Calculated properties

PBE run on RuNiGeSi [P4mm] finished: density of states within about 0.2 eV of the Fermi level = 0.343 states/eV per atom, Drude plasma energy (mean over directions) = 4.837 eV, Drude plasma energy (in the basal plane) = 5.167 eV, Drude plasma energy (along c) = 4.096 eV, resistivity times mean free path, ρλ (mean over directions) = 12.74 10⁻¹⁶ Ω m², resistivity times mean free path, ρλ (in the basal plane) = 11.35 10⁻¹⁶ Ω m²
PBE run on TaAl₂ [Fm-3m] finished: lowest optical phonon at the zone centre (negative if imaginary) = 228.0 cm⁻¹
rVV10 run on Mn2Co4GeSb [R-3m] finished: density of states within about 0.2 eV of the Fermi level = 0.280 states/eV per atom, spin polarisation near the Fermi level = 90.61 %, largest spin moment on one atom = 3.221 μB
GW (G0W0@PBE) run on cubic perovskite CsMgF₃ finished: calculated smallest direct gap = 10.22 eV
r2SCAN run on Sr₂NCl [R-3m], +1% isotropic strain within the (0001) plane finished: calculated band gap = 2.16 eV
optB88-vdW run on Hf₄VC₅ [R-3m] (remark: doubtful: it includes the strain energy of another functional's geometry) finished: energy of formation = -0.96 eV per atom
PBEsol run on ordered Mg₀.₅Zn₀.₅O [R-3m], -0.75% [0001] uniaxial strain finished: static permittivity = 15.9
PET-OMat-S+D3(BJ) (machine-learned potential) run on KCuH3 [I4/mcm], +2.4% uniaxial strain along [110] finished: energy relative to the unstrained cell = 0.486 meV/atom, uniaxial stress, positive in tension = 0.558 GPa
SCAN run on WTeO₆ [P4/mmm] (remark: doubtful) finished: density of states within about 0.2 eV of the Fermi level = 0.046 states/eV per atom
PBE+D3(BJ) run on wurtzite ZnTe [P63mc] finished: volume = 28.2 Å³ per atom [observed: volume 27.59 Å³/atom (diffraction)]
PBE run on ordered Ba₀.₅Ca₀.₅TiO₃ [P4/mmm], +0.8% [110] uniaxial strain finished: mean electron mass = 0.60 electron masses
PBEsol+D3 run on Mg₂CdZn₃O₆ [P3m1], +1% isotropic strain within the (11-20) plane finished: volume = 10.1 Å³ per atom
MACE-MPA-0 (machine-learned potential) run on NbZrSi₂O₈ [I-4m2] finished: shear modulus (Hill average) = 86.40 GPa, Young's modulus (Hill average) = 226.1 GPa, elastic constant C11 = 335.7 GPa, elastic constant C12 = 73.53 GPa, elastic constant C13 = 139.1 GPa, elastic constant C33 = 436.2 GPa
PBEsol run on V₂CO [P-6m2] finished: volume = 8.8 Å³ per atom
SevenNet-l3i5 (machine-learned potential) run on Cu2HgSnS4 [I-42m] finished: volume = 21.9 Å³ per atom
PBE run on MnFe₂Co₂Ni₇ [Pmmm] finished: density of states within about 0.4 eV of the Fermi level = 0.877 states/eV per atom, spin polarisation near the Fermi level = -36.40 %, largest spin moment on one atom = 3.199 μB
optB88-vdW run on CuIn [Imma] finished: density of states within about 0.2 eV of the Fermi level = 0.301 states/eV per atom, mean Fermi velocity = 10.45 10⁵ m/s
GW (G0W0@PBE) run on Ga₂AlAs₃ [P3m1] finished: calculated smallest direct gap = 1.557 eV
PBEsol run on CdI2, sheet finished: electron affinity = 3.85 eV
PBE run on AlTaO₄ [Pbcn] finished: calculated band gap = 3.30 eV
EAM (force field) run on FeCo6Pt7 [P4/mmm], -1% biaxial strain in the (001) plane finished: energy relative to the unstrained cell = 1.365 meV/atom, mean in-plane stress, positive in tension = -1.740 GPa
AM05 run on Cd₂AsF [P-6m2] (remark: without LO-TO splitting) finished: top optical phonon = 253 cm⁻¹
PBE run on Zr₁₀V₃Ge [P6₃/mmc] finished: lattice constant a = 8.694 Å, lattice constant c = 8.917 Å
PBE run on ordered SrHf₀.₅Zr₀.₅O₃ [Pmma] finished: mean electron mass = 0.62 electron masses